Calculated properties

ordered In₀.₆₂₅Ga₀.₃₇₅Se₀.₆₂₅S₀.₃₇₅ (space group Pm, No. 6), +1% biaxial strain in the (001) plane by PBE+D3(BJ) => calculated smallest direct gap 0.415 eV
Ca₂OS (space group P-4m2, No. 115) by HSE06@PBE => calculated smallest direct gap 3.983 eV
zincblende CdS (space group F-43m, No. 216), at 2 GPa by PBE0 => calculated smallest direct gap 2.686 eV [expt.: CdS (cubic, F-43m) at ambient pressure: band gap 2.5 eV (298 K)]
Sc₂InN₃ (space group P-3m1, No. 164), +2% biaxial strain in the (10-10) plane, other dimensions held by r2SCAN+D3(BJ) => calculated smallest direct gap 1.817 eV
wurtzite ZnS (space group P63mc) by PBE0 => calculated smallest direct gap 4.038 eV [expt.: band gap 3.91 eV (2H, 2 K, gap at Gamma)]
GaSb, on the lattice of AlSb by HSE06 hybrid DFT => calculated smallest direct gap 0.205 eV [expt.: unstrained GaSb (zinc-blende, F-43m): band gap 0.68 eV (direct)]
ZnCl₂ (space group P-3m1, No. 164) by MS2 => calculated smallest direct gap 4.816 eV
Ba₂TiSnO₆ (space group P4/mmm, No. 123), on the lattice of Pb2TiSnO6 by DFT (PBE) => calculated smallest direct gap 2.199 eV
Mg₂AsCl (space group R3m, No. 160) by PBE+D3(BJ) (remark: doubtful: the gap is so narrow that the bands may be crossed or inverted) => calculated smallest direct gap 0.028 eV
ordered Mg₀.₂₅Cd₀.₂₅Zn₀.₅O (space group P3m1, No. 156), -2.25% biaxial strain in the (0001) plane, other dimensions held by DFT (PBEsol) => calculated smallest direct gap 0.355 eV
ordered Ga₀.₅Al₀.₅Sb (space group R3m, No. 160) by HSE06@PBE => calculated smallest direct gap 0.841 eV
low cristobalite (SiO₂) by PBEsol+D3(BJ) => calculated smallest direct gap 5.609 eV [expt.: SiO2 (P42/mnm): optical gap 8.75 eV (single crystal, 290 K, optical absorption threshold)]